DFT results

## cubic ordered Cd0.75Zn0.25Te [P-43m, no. 215]
HSE06 hybrid DFT results
calculated smallest valence-to-conduction band gap at the same k-point: 1.661 eV

## cubic ZrCo2Zn [Fm-3m, no. 225]
GGA-PBEsol results
calculated energy gap: 0.00 eV

## tetragonal PtPd3Mn4 [I4/mmm, no. 139], -2.4% [100] uniaxial strain
GGA-PBEsol results
cell volume per atom: 13.8 Å^3/atom

## trigonal SrSbBiO6 [P312, no. 149], +3% [11-20] uniaxial strain
GGA-PBEsol results
lowest q = 0 optical phonon frequency ν_opt (minus sign if imaginary): 105.2 cm^-1
⟨ε_∞⟩: 4.104
long-wavelength refractive index n_∞ averaged over polarisation directions: 2.026

## tetragonal YIrCoSi2 [I-4m2, no. 119]
AM05 results
electronic DOS in a window of about ±0.2 eV centered on the Fermi energy: 0.423 states/eV per atom

## triclinic GaTeI [P-1, no. 2]
PET-OMat-S+D3(BJ) (machine-learned potential) results
cell volume per atom: 34.5 Å^3/atom

## hexagonal MoN [P6_3/mmc, no. 194], (10-10) in-plane biaxial strain of -2.4%
HSE06 hybrid DFT results
remark: without LO-TO splitting
maximum zone-center phonon frequency (no LO-TO splitting): 678 cm^-1

## tetragonal Zr3In2Si [P4/mmm, no. 123]
GGA-PBEsol results
elastic constant C33: 170.3 GPa
elastic constant C44: 68.78 GPa
unscreened plasma energy averaged over polarisation directions: 4.318 eV
bare in-plane plasma frequency ω_p,ab: 5.069 eV
c-axis unscreened plasma energy: 2.129 eV
direction-averaged ρλ: 14.95 10⁻¹⁶ Ω m²

## trigonal SrCo2P2 [P3_221, no. 154], keeping the SrIr2P2 lattice
r2SCAN meta-GGA results
lowest q = 0 optical phonon frequency ν_opt (minus sign if imaginary): 96.17 cm^-1

## rhombohedral SrZnO2 [R-3m, no. 166], at 3 gigapascals
HSE06 hybrid DFT results
lowest q = 0 optical phonon frequency ν_opt (minus sign if imaginary): 116.6 cm^-1

## monoclinic GaAl2As2P [Cm, no. 8]
ωB97X results
calculated energy gap: 6.39 eV

## trigonal Sr2YS3 [P-3m1, no. 164]
GGA-PBEsol results
cell volume per atom: 24.0 Å^3/atom

## Ti6RuAlC4 [P-6m2]
PET-MAD-S 1.6 (machine-learned potential) results
bulk modulus: 183 GPa

## rhombohedral BaPt3 [R-3m, no. 166]
BEEF-vdW results
cell volume per atom: 25.4 Å^3/atom

## chalcopyrite AgAlSe2, at 1 gigapascals
PBEsol+D3(BJ) results
cell volume per atom: 23.0 Å^3/atom
measured: AgAlSe2 (I-42d) at ambient pressure: volume 23.83 Å³/atom (diffraction)

## YSn [Cmcm]
GGA-PBEsol results
remark: without LO-TO splitting
maximum zone-center phonon frequency (no LO-TO splitting): 180 cm^-1